DFT results

* Li2AuBi (F-43m): r2SCAN+rVV10 modulus of rigidity (G) 15 GPa, Young modulus 41 GPa
* rhombohedral Zr2CN (R-3m): DFT (PBE) modulus of rigidity (G) 170 GPa, Young modulus 412 GPa
* hexagonal Ti2CN (P63/mmc): DFT (r2SCAN) modulus of rigidity (G) 187 GPa, Young modulus 457 GPa [experimental value: Ti2CN (alloy, Fm-3m): Young's modulus = 430 GPa (sound velocity)]
* LaNi2Zn (R-3m): DFT (r2SCAN) modulus of rigidity (G) 37 GPa, Young modulus 98 GPa